Q: What does B3LYP give for monoclinic Sc2GaAlO6 (scandium gallium aluminum oxide) (Cm) (uniaxial [100] strain of +1.5%) (remark: doubtful: the k-points may have missed a band edge, or a crossing of bands)?
A: The theoretical band gap is 4.94 eV.

Q: What does PBEsol give for hexagonal CaCo2Zn9 intermetallic (P6/mmm) ((0001) plane strained biaxially by -3.6%)?
A: The volume is 14.6 Å³/atom.

Task: estimate the GFN1-xTB (tight binding) result for monoclinic SnSi3C2Ge2 (Pm) (+1.6% biaxial strain in (010), no Poisson relaxation).
Answer: density of states within about 0.2 eV of the Fermi level 0.042 states/eV per atom, energy relative to the unstrained cell 7.142 meV/atom and mean in-plane stress, positive in tension 4.044 GPa

Q: What does PBE+D3(BJ) give for AlB3N4 (P-6m2) (at 8 GPa)?
A: The lattice constant a is 2.685 Å, the lattice constant c is 11.33 Å, the density is 2.708 g/cm³, the mean distance to the nearest neighbour is 1.550 Å, the shortest distance from N to its first shell of neighbours is 1.550 Å and the longest distance from N to its first shell of neighbours is 1.550 Å.

Q: What does PBE give for hexagonal Nd2NiAs2 (neodymium nickel arsenide) (P63/mmc)?
A: The volume is 22.8 Å³/atom.

Task: estimate the PBEsol result for hexagonal MgFBr (P63/mmc) (uniaxial [1-100] strain of -1.2%).
Answer: mean electron effective mass 0.37 m_e

Task: estimate the rev-vdW-DF2 result for Ge2BiSbSe5 (R3m) (-0.5% biaxial strain in the (0001) plane).
Answer: strain normal to the (0001) plane 0.459 %

Q: What does TPSS give for monoclinic WPtS4 (tungsten platinum sulfide) (P2/m) (under 6 GPa)?
A: The density of states within about 0.2 eV of the Fermi level is 0.477 states/eV per atom.

Task: estimate the PBEsol result for trigonal Hf2TiO6 (hafnium titanium oxide) (P-3m1) (in the unit cell of Hf2ZrO6).
Answer: mean electron effective mass 2.12 m_e

Task: estimate the EAM (force field) result for AgCo2Ni (P4mm).
Answer: shear modulus (Hill average) 46.32 GPa, Young's modulus (Hill average) 124.9 GPa, elastic constant C11 209.3 GPa, elastic constant C12 77.69 GPa, elastic constant C13 125.5 GPa and elastic constant C33 163.1 GPa

Q: What does PBE give for CdZnS2 (P-4m2) (on the lattice of CdZnSe2)?
A: The lowest optical phonon at the zone centre (negative if imaginary) is 65.36 cm⁻¹.

Q: What does PET-MAD-S 1.6 (machine-learned potential) give for hexagonal Mo2ZrN3 (molybdenum zirconium nitride) (P63/mmc)?
A: The shear modulus (Hill average) is 140.6 GPa, the Young's modulus (Hill average) is 356.8 GPa and the energy relative to the P-3m1 order is 1.729 meV/atom.

Task: estimate the PBE result for cubic Al2Ru intermetallic (Fm-3m).
Answer: elastic constant C44 40.38 GPa, Poisson's ratio (Hill average) 0.353, longitudinal speed of sound in a polycrystal 5.929 km/s, transverse speed of sound in a polycrystal 2.826 km/s and elastic Debye temperature 368.9 K
When Al2Ru (orthorhombic TiSi2 type, Fddd) is measured, the Debye temperature is 520 K (ceramic, from elastic constants, ultrasonic pulse echo).

Q: What does vdW-DF-cx give for BAs (Fmm2)?
A: The volume is 18.8 Å³/atom.
In experiments on BAs (F-43m), the volume is 13.63 Å³/atom (diffraction).

Task: estimate the rigid-ion Morse (force field) result for orthorhombic Ba2SrTi3O9 (barium strontium titanium oxide) (Amm2) (remark: doubtful).
Answer: bulk modulus 164 GPa

Task: estimate the LDA result for β-InSe ((0001) plane strained biaxially by -4.5%).
Answer: lowest optical phonon at the zone centre (negative if imaginary) 16.70 cm⁻¹

Q: What does SevenNet-0 (machine-learned potential) give for ZrCo2 (Fd-3m)?
A: The longitudinal speed of sound in a polycrystal is 5.209 km/s, the transverse speed of sound in a polycrystal is 2.320 km/s and the elastic Debye temperature is 324.5 K.
When it is measured, the Debye temperature is 420 K (from elastic constants).

Task: estimate the PBE+D3(BJ) result for trigonal HfSSe (P3m1) ((0001) plane strained biaxially by -0.5%).
Answer: lattice constant a 3.638 Å, lattice constant c 5.936 Å, density 7.067 g/cm³, mean distance to the nearest neighbour 2.575 Å, shortest distance from Hf to its first shell of neighbours 2.530 Å and longest distance from Hf to its first shell of neighbours 2.664 Å

Task: estimate the AM05 result for rhombohedral Sn2GeSiO6 (R3).
Answer: hole mass (harmonic mean over directions) 0.503 m_e

Task: estimate the r²SCAN result for Sn6S5Se (P2/m).
Answer: volume 25.0 Å³/atom

Task: estimate the HSE06@PBE result for rhombohedral InAlO3 (indium aluminum oxide) (R3).
Answer: theoretical band gap 4.05 eV

Task: estimate the MACE-MPA-0 (machine-learned potential) result for Cd3In2GeO8 (Cm) (remark: without LO-TO splitting).
Answer: highest zone-center phonon frequency 639 cm-1

Task: estimate the PBEsol result for monoclinic ordered Zr0.5Ti0.5S2 (P21/m).
Answer: volume 18.3 Å³/atom

Task: estimate the HSE06@PBE result for tetragonal AlTaO4 (aluminum tantalum oxide) (P-4m2) (under 6 GPa).
Answer: theoretical smallest direct gap 5.110 eV

Q: What does PET-OMat-S (machine-learned potential) give for hexagonal ordered Si0.5Ge0.5 (P-6m2) (remark: without LO-TO splitting)?
A: The highest zone-center phonon frequency is 448 cm-1.
Measurements on Si0.5Ge0.5 (diamond-type random alloy, Fd-3m) find a highest zone-centre phonon of 490 cm⁻¹ (film, 300 K, Raman scattering).

Q: What does PBEsol give for rhombohedral NiRu intermetallic (R-3m) (in the unit cell of NiFe)?
A: The density of states within about 0.2 eV of the Fermi level is 1.150 states/eV per atom, the mean Fermi velocity is 4.041 10⁵ m/s and the largest spin moment on one atom is 0.000 μB.

Task: estimate the PBE result for orthorhombic Ba4AlFeNb2O12 (Amm2) (uniaxial [010] strain of +3%).
Answer: net magnetic moment 0.25 μB/atom

Q: What does PBEsol give for orthorhombic Ti5NiBSi2 (Amm2) (+2% biaxial strain in (001), no Poisson relaxation)?
A: The mean distance to the nearest neighbour is 2.411 Å, the shortest distance from B to its first shell of neighbours is 2.135 Å and the longest distance from B to its first shell of neighbours is 2.514 Å.

Q: What does SevenNet-l3i5 (machine-learned potential) give for trigonal Al4TiC4 (aluminum titanium carbide) (P-3m1)?
A: The formation energy is -0.28 eV/atom.

Task: estimate the r²SCAN result for trigonal ReMoSSe3 (P3m1).
Answer: theoretical band gap 0.00 eV

Q: What does r²SCAN give for ZrVS4 (P-3m1)?
A: The density of states within about 0.4 eV of the Fermi level is 0.370 states/eV per atom, the spin polarisation near the Fermi level is 82.73 % and the largest spin moment on one atom is 1.246 μB.

Task: estimate the PBE result for monoclinic ordered Al0.5Ga1.5O3 (Cm) (uniaxial [001] strain of +1%).
Answer: hole mass (harmonic mean over directions) 3.572 m_e, energy relative to the unstrained cell 0.692 meV/atom and uniaxial stress, positive in tension 2.255 GPa